Simulation summary

Formula	Case	Functional	Calculated band gap [eV]	measured
B-Ta₂O₅	+1% biaxial strain in the (001) plane	HSE	4.59	unstrained Ta2O5 (Amm2): band gap = 4.0 eV (powder, diffuse reflectance)